## cubic Ag3 Hg1 (space group Pm-3m)
DFT-PBE results
cell volume per atom: 19 A^3/atom

## YGaAl2N4 (space group Pm)
DFT-PBEsol results
isotropic aggregate VS: 3.770 km s⁻¹
elastic Debye temperature θD: 543.9 K

## ZnGeO2 (space group Cmc21)
GW (G0W0@PBE) results
computed lowest direct band-gap energy E_dir: 2.952 eV

## Hf2NbCr2C5 (space group R3m), no spin
DFT-r2SCAN results
density of electronic states g(E) within roughly 0.4 eV on either side of the Fermi level: 0.519 states/eV per atom

## rhombohedral B2 N1 P1 (space group R3m)
MACE-MPA-0 (machine-learned potential) results
cell volume per atom: 9 A^3/atom

## S1 Se1 Sn1, two-dimensional crystal
DFT-PBEsol results
formation enthalpy: -0.4 eV/atom

## monoclinic Ga2 In1 N3 (space group Cm)
PET-MAD-S 1.6 (machine-learned potential) results
cell volume per atom: 13 A^3/atom

## orthorhombic Ba1 O6 Ru2 Sr1 (space group Amm2), +1% uniaxial strain along [001]
DFT-PBEsol results
lattice constant a: 7.435 Å
unit cell dimension b: 3.242 Å
c lattice constant: 10.43 Å
mass per unit volume: 6.911 g/cm^3
mean NN distance: 2.110 Å
shortest bond length from Ru to its first coordination sphere: 1.933 Å

## cubic Si1 Ti1 V1 (space group F-43m)
MACE-MPA-0 (machine-learned potential) results
minimum optical phonon frequency ω_min at the Γ point (imaginary modes negative): 205.2 cm-1

## orthorhombic Al1 Cl2 Cr1 O2 (space group Pmm2), +3% uniaxial strain along [010], other dimensions held
LDA+U results
maximum local spin moment: 2.900 Bohr magnetons
E_strained − E_unstrained: 9.556 meV atom⁻¹
uniaxial stress (tension positive): 6.654 GPa

## MnFeNi2P2 (space group Pmn21), -1% biaxial strain in the (001) plane
DFT-PBEsol results
distance from Mn to its farthest first-shell neighbor: 2.313 Å
εzz (z normal to the (001) plane): 0.912 %

## rhombohedral BaTiO3
HSE03 results
computed lowest direct band-gap energy E_dir: 4.279 eV
measured: BaTiO3 (P4mm): smallest direct gap = 3.05 eV (298 K, optical absorption)

## orthorhombic Al2 In1 P3 (space group Cmc21)
DFT-PBE results
directionally averaged hole effective mass (harmonic mean): 0.358 m0

## cubic Cs4 S4 Sn1 (space group P-43m), +3.6% biaxial strain in the (001) plane
DFT-PBEsol results
cell volume per atom: 39 A^3/atom

## K4CdAs2 (space group R-3m), on the lattice of K4ZnAs2
DFT-PBEsol results
effective mass of electrons: 0.24 m0

## CsCl-type CuZr, -1% biaxial strain in the (111) plane
DFT-r2SCAN results
mean Fermi speed: 2.974 10⁵ m/s

## trigonal C2 Si1 Zr1 (space group P3m1)
GLLB-SC results
effective mass of electrons: 0.61 m0

## monoclinic O8 Ti3 V1 (space group P2/m)
DFT-PBE results
formation enthalpy: -2.9 eV/atom

## orthorhombic Cu2 Mn1 Se4 Sn1 (space group Fmm2)
DFT-PBEsol results
density of electronic states g(E) within roughly 0.4 eV on either side of the Fermi level: 0.250 states/eV per atom
spin polarization near the Fermi level: 14.26 %
maximum local spin moment: 4.507 Bohr magnetons

## GeSi11 (space group C2)
r2SCAN+rVV10 results
cell volume per atom: 20 A^3/atom

## tetragonal Al1 Co1 Ru1 Ta1 (space group P4mm)
DFT (LDA) results
density of electronic states g(E) within roughly 0.2 eV on either side of the Fermi level: 0.577 states/eV per atom
mean Fermi speed: 2.833 10⁵ m/s

## Ga3AlP4 (space group Cm), +2% biaxial strain in the (010) plane, other dimensions held
DFT-r2SCAN results
directionally averaged hole effective mass (harmonic mean): 0.260 m0
E_strained − E_unstrained: 10.52 meV atom⁻¹
mean in-plane normal stress in the tension-positive convention: 4.083 GPa

## cubic Fe1 Ga1 O3 (space group Pm-3m)
DFT-r2SCAN results
net spin moment: 0.6 μ_B/atom
measured: Fe1 Ga1 O3 (orthorhombic Pc2_1n, Pna21): saturation moment per atom = 0.09 μB (ceramic, 5 K, vibrating sample magnetometry)

## GeZrO4 (space group P-4m2)
PBE+U results
computed VBM–CBM gap: 1.0 eV